YSc4Al2N7 [Cm], neutral Sc vacancy (site 4 of 4), 42-atom cell, from the pure elements; MACE-MPA-0 (machine-learned potential); formation energy 7.01 eV
Ni, (110) film, about 9 Å thick, with Pt for the outermost Ni; GGA-PBE; mean distance to the nearest neighbour 2.477 Å; height between the outermost atoms 7.752 Å; distance from a replaced site to the nearest atom of the rest of the film 2.557 Å
WC-type VN [P-6m2], (11-20) surface, 6.8 Å film; GGA-PBE (remark: doubtful: it includes the strain energy of another functional's geometry); surface energy 3.30 J/m2
chalcopyrite AgGaS2 [I-42d]; PET-OMat-S (machine-learned potential); volume 22.1 Å³/atom; vs measured: volume = 21.15 Å³/atom (diffraction)
2-manganese tetraphosphide; GGA-PBE; calculated smallest direct gap 0.602 eV; vs measured: MnP4 (monoclinic 8-layer (8L), C2/c): band gap = 0.28 eV (single crystal, thermal gap, twice the resistivity activation energy, resistivity vs temperature)
LiPd2Cu [Fm-3m], In substituting for Pd, 1 in 16; r2SCAN+rVV10 (remark: doubtful: it includes the strain energy of another functional's geometry); substitution energy -0.82 eV
PbFI [P4/nmm], sheet, 2 layers; GGA-PBE; electron affinity 4.11 eV
LaIrGe3(100) [I4mm], 6.6 Å film; optB88-vdW (remark: doubtful); density of states within about 0.2 eV of the Fermi level 0.356 states/eV per atom
Au7Cu [C2/m], neutral O at an interstitial site, 24-atom cell, Au-rich; SevenNet-0 (machine-learned potential); formation energy -0.07 eV
zirconium nitride chloride (ZrNCl), Br substituting for Cl in a sheet, 1 in 8; GGA-PBEsol; lattice constant a 3.518 Å; lattice constant b 4.111 Å; height between the outermost atoms 5.784 Å; mean distance from the doped site to its 2 nearest neighbours 2.741 Å; change in area per atom 0.205 %
ZrPtS4 [P3m1], Bi substituting for Zr, 1 in 4; PET-OMat-S+D3(BJ) (machine-learned potential); substitution energy 4.71 eV
W2Ag [Fmmm]; GGA-PBE; formation energy 0.43 eV/atom
antimony phosphate (SbPO4) [P2_1/m], freestanding sheet, 1 layer; PBE+D3(BJ) (remark: doubtful); hole mass (harmonic mean over directions) 1.173 m_e
ordered RbCl0.5I0.5 [P4/mmm]; PET-OMat-S+D3(BJ) (machine-learned potential); bulk modulus 16 GPa
VMo3N4 [P-3m1], neutral N vacancy (next to 3 Mo and 3 V), 32-atom cell, from the pure elements; vdW-DF (remark: doubtful: it includes the strain energy of another functional's geometry); formation energy 2.30 eV
ordered In0.5Ga0.5P(11-20) [P3m1], 8.1 Å film; r²SCAN; electron affinity 3.71 eV
BiPTa2O4S4 [Cm], freestanding sheet, 2 layers; PBE+D3(BJ) (remark: doubtful); electron affinity 3.97 eV
Ca3Ag3SbP2 [P-62m]; PET-MAD-S 1.6 (machine-learned potential); bulk modulus 61 GPa
barium hexafluoroplumbate (BaPbF6) [R-3m], neutral Pb interstitial, under +1.6% of biaxial strain in the (0001) plane, 24-atom cell; GGA-PBEsol; largest shift of a host atom 2.504 Å
ordered W0.25Mo0.75(110) [Cmme], 7.8 Å film; EAM (force field); surface energy 2.65 J/m2
ordered W0.25Mo0.75Se0.5Te1.5 [P3m1], neutral Te vacancy (site 3 of 6), 36-atom cell, from the pure elements; PET-MAD-S 1.6 (machine-learned potential) (remark: doubtful: it includes the strain energy of another functional's geometry); formation energy 2.30 eV
NbTiO4 [Cm]; rSCAN (remark: doubtful: it includes the strain energy of another functional's geometry); formation energy -2.95 eV/atom
antimony trisulfide (Sb2S3) [R-3m], I substituting for S (3-fold site), 1 in 21; rev-vdW-DF2 (remark: doubtful); lattice constant c 27.74 Å; mean distance from the doped site to its 3 nearest neighbours 3.179 Å; change in volume per atom 4.609 %
ordered Cd0.5Zn0.5Se0.5Te0.5 [R3m], Cl substituting for Se, 1 in 7; GGA-PBE; substitution energy 0.63 eV
zinc-blende CdTe [F-43m], (110) surface, 9.3 Å film; GGA-PBE; surface energy 0.20 J/m2
HfTiN(100) [Pmn2_1], 7.9 Å film; GGA-PBE; density of states within about 0.2 eV of the Fermi level 0.847 states/eV per atom
TiMoC2 [R-3m], Cl substituting for C, 1 in 14; r²SCAN (remark: doubtful); substitution energy 1.17 eV
S phase (MgCuAl2), (001) facet, 10.6 Å film; r²SCAN; work function 4.24 eV
Hf3Si3P8 [Imm2], neutral P vacancy (site 2 of 4), 28-atom cell, from the pure elements; GGA-PBEsol (remark: doubtful: it includes the strain energy of another functional's geometry); formation energy 1.10 eV
ordered W0.5Mo0.5Se2 [C2/m], freestanding sheet, 1 layer; PBE+D3(BJ); mean distance to the nearest neighbour 2.532 Å; height between the outermost atoms 3.361 Å; lattice constant a 3.283 Å; lattice constant b 5.686 Å
K2MnV2O7 [P-42_1m], neutral K vacancy, 24-atom cell; GGA-PBEsol; mean outward shift of the defect site's first shell of neighbours 0.217 Å; largest shift of a host atom 0.394 Å
Co3NiSi8 [Pmmm], Zn substituting for Co (site 2 of 2), 1 in 6; LDA; density of states within about 0.4 eV of the Fermi level 0.189 states/eV per atom